## CaFe₂Si₂ (No. 139), (101) facet, 10.8 Å thick film
DFT-r2SCAN results
net magnetization: 0.78 Bohr magnetons per atom

## MgBi₂O₆ (No. 136)
B1WC results
calculated maximum gap around the Fermi energy: 1.815 eV
calculated occupied-unoccupied gap: 0.865 eV
lab value: optical gap = 1.8 eV (at an unstated temperature, on a degenerate n-type polycrystal)